* W3MoTe8 (Pm), at 4 GPa: PBE+D3(BJ) a 6.224 Å, b-axis length 3.446 Å, c-axis lattice parameter 12.90 Å, ρ 10.01 g/cc, average nearest-neighbor distance 2.720 Å, distance from tungsten to the closest atom in its first coordination shell 2.695 Å
* AgCuCl2 (P3m1): PBE calculated bandgap energy 0.32 eV
* SSeW, 2D sheet: PET-MAD-S 1.6 (machine-learned potential) (remark: without LO-TO splitting) highest-frequency Γ mode without LO–TO splitting 405 cm^-1
* Al2GaN7Sc4 (No. 107): PET-MAD-S 1.6 (machine-learned potential) V/N 10.3 Å³ per atom
* LaYO3 (P3m1), +1.5% biaxial strain in the (10-10) plane: MACE-MPA-0 (machine-learned potential) energy difference ΔE with respect to the unstrained lattice 0.735 meV atom⁻¹, ⟨σ_∥⟩ (tension positive) 0.682 GPa
* HfS8Zr3 (No. 115): HSE06@PBE calculated direct gap E_g,dir 1.884 eV
* Ba2HfO12Sc4Zr (No. 6), at a pressure of 8 GPa: PBEsol maximum first-shell bond length around barium 2.769 Å, (V − V_0)/V_0 -4.326 %
* GaSbBN3 (P3m1): PET-OMAD-S (machine-learned potential) min. optical phonon freq. at Γ (imag. as negative) -53.78 cm^-1
* MoO6W (No. 38), (001)-plane biaxial strain: +3%: rev-vdW-DF2 energy difference ΔE with respect to the unstrained lattice 29.61 meV atom⁻¹, ⟨σ_∥⟩ (tension positive) 12.46 GPa
* Fe2CoNiB4 (Pm), -1.5% biaxial strain in the (100) plane, other dimensions held: PBE near-Fermi-level density of states (DOS, window half-width ≈ 0.2 eV) 0.436 states/eV per atom, spin polarization P close to the Fermi level -56.69 %, maximum site-projected spin moment 0.819 μ_B
* KLiTe2 (P63/mmc): MACE-MPA-0 (machine-learned potential) min. optical phonon freq. at Γ (imag. as negative) -30.96 cm^-1
* AgF4K2 (No. 139), (110)-plane biaxial strain: +0.75%: PBEsol V/N 17.5 Å³ per atom [experiment: unstrained AgF4K2 (Cmce): volume 17.95 Å³/atom (200 K, diffraction)]
* AlCo2Ru (No. 225): PBE E_f -0.15 eV atom⁻¹
* CuGeTe2 (No. 123): PET-OMat-S (machine-learned potential) min. optical phonon freq. at Γ (imag. as negative) -31.60 cm^-1
* zinc blende GaP (No. 216): PBEsol (remark: without LO-TO splitting) highest-frequency Γ mode without LO–TO splitting 365 cm^-1 [experiment: highest zone-centre phonon 367 cm⁻¹ (zinc blende, Raman spectroscopy)]
* Fe3NV (No. 123), (110)-plane biaxial strain: -1.5%: MACE-MPA-0 (machine-learned potential) V/N 10.7 Å³ per atom
* B2InN3 (No. 156): rev-vdW-DF2 V/N 10.8 Å³ per atom
* AlCuSe4Si (No. 82), (001)-plane biaxial strain: +1.5%: B3LYP calculated bandgap energy 3.07 eV
* Co2NiSi2V (No. 26), (001)-plane biaxial strain: +1.6%: PBE a 3.645 Å, b-axis length 6.878 Å, c-axis lattice parameter 5.723 Å, ρ 6.565 g/cc, average nearest-neighbor distance 2.318 Å, distance from cobalt to the closest atom in its first coordination shell 2.229 Å
* H-BLaO3: RPBE (remark: doubtful: it includes the strain energy of another functional's geometry) E_f -2.98 eV atom⁻¹
* Al3As2P (No. 156), at a pressure of 1 GPa: PBEsol min. optical phonon freq. at Γ (imag. as negative) 63.96 cm^-1, orientationally averaged electronic relative permittivity ε_r,∞ 9.057
* Ge3Si3Sn2 (No. 156): optB86b-vdW calculated bandgap energy 0.00 eV
* Na4O3Pb (No. 9): LDA E_f -1.41 eV atom⁻¹
* CaO3Sn (No. 38): r²SCAN E_f -2.41 eV atom⁻¹
* C3Ge11 (No. 8): PET-OMAD-S (machine-learned potential) E_f 0.37 eV atom⁻¹
* Al2PSb (No. 115): PBE0 calculated bandgap energy 1.95 eV
* Co3Cu4Pt (No. 156), (0001)-plane biaxial strain: +0.8%: MACE-MPA-0 (machine-learned potential) energy difference ΔE with respect to the unstrained lattice 1.702 meV atom⁻¹, ⟨σ_∥⟩ (tension positive) 2.714 GPa
* AlGaN2 (No. 26), [010] axis strained uniaxially by -3%: PBEsol V/N 10.8 Å³ per atom
* TaNb2V2N5 (R3m), at 8 GPa: PBE V/N 9.7 Å³ per atom
* FeS (No. 194): PW91 near-Fermi-level density of states (DOS, window half-width ≈ 0.2 eV) 1.013 states/eV per atom, Fermi velocity averaged over the Fermi surface 2.648 10⁵ m/s
* Cr3MoO12 (P4mm): PET-MAD-S 1.6 (machine-learned potential) V/N 13.9 Å³ per atom
* ErHf (No. 187): PET-OMat-S (machine-learned potential) E_f 0.11 eV atom⁻¹